Calculated properties

Task: estimate the DFT (r2SCAN) result for MgBeO2 (space group P-4m2).
Answer: density 2.96 g/cm³, energy relative to competing phases 225 meV per atom and cohesive energy 5.55 eV atom⁻¹

Q: What does DFT (r2SCAN) give for α-GaO(OH) (space group Pnma)?
A: The net magnetic moment μ is 0.0 μ_B/atom.

Q: What does DD-r²SCANH give for sodium disulfate (Na2S2O7) (space group C2)?
A: The calculated VBM–CBM gap is 10.2 eV.

Task: estimate the DFT (r2SCAN) result for ThPt2Sn2 (space group P21/m).
Answer: net magnetic moment μ 0.0 μ_B/atom

Q: What does r²SCAN+rVV10 give for Hf2BiKO6 (space group R3)?
A: The density is 8.39 g/cm³, the energy relative to competing phases is -2 meV per atom and the cohesive energy is 6.33 eV atom⁻¹.

Task: estimate the HSE06+D3 result for CsBHBr3 (space group P2_1/c).
Answer: calculated minimum direct band gap 6.12 eV, density 3.76 g/cm³ and energy relative to competing phases 8 meV per atom

Q: What does r²SCAN+rVV10 give for MoCu3Cl6 (space group R-3)?
A: The net magnetic moment μ is 0.0 μ_B/atom.

Task: estimate the r²SCAN+U+rVV10 result for CrPbO3 (space group R3c).
Answer: formation energy from the elements -1.7 eV atom⁻¹

Task: estimate the TASK result for KBiSe2 (space group R-3m).
Answer: calculated TASK band gap indirectness (E_dir − E_g) 0.33 eV

Experimentally, HfGeTe (P4/nmm) has a volume of 21.22 Å³/atom (diffraction).
Q: What does DFT-PBE give for HfGeTe (space group P4/nmm)?
A: The average volume per atom is 24 Å³/atom.

Q: What does DFT (r2SCAN) give for Be3Ni2Co2Si3 (space group P-3m1)?
A: The net magnetic moment μ is 0.0 μ_B/atom.

Task: estimate the DFT (r2SCAN) result for NiCo3Ta2 (space group R-3m).
Answer: density 12.89 g/cm³, energy relative to competing phases 58 meV per atom, cohesive energy 5.93 eV atom⁻¹ and electronic density of states at the Fermi level N(E_F) 0.90 per eV per atom

Q: What does DFT-PBE give for Ni2Hf3Ta2O13 (space group Pm)?
A: The net magnetic moment μ is 0.0 μ_B/atom.

Task: estimate the hybrid DFT (HSE06) result for GaZn2Ge2As5 (space group C2).
Answer: calculated VBM–CBM gap 1.0 eV

Experimentally, LiNiO2 (R-3m) has a band gap of 0.4 eV (powder).
Task: estimate the r²SCAN+U result for lithium nickelate (LiNiO2) (space group C2/c).
Answer: calculated minimum direct band gap 0.64 eV

Q: What does DFT-PBE give for Tl5Te2Br (space group I4/mcm)?
A: The density is 7.93 g/cm³, the energy relative to competing phases is 1 meV per atom and the cohesive energy is 2.48 eV atom⁻¹.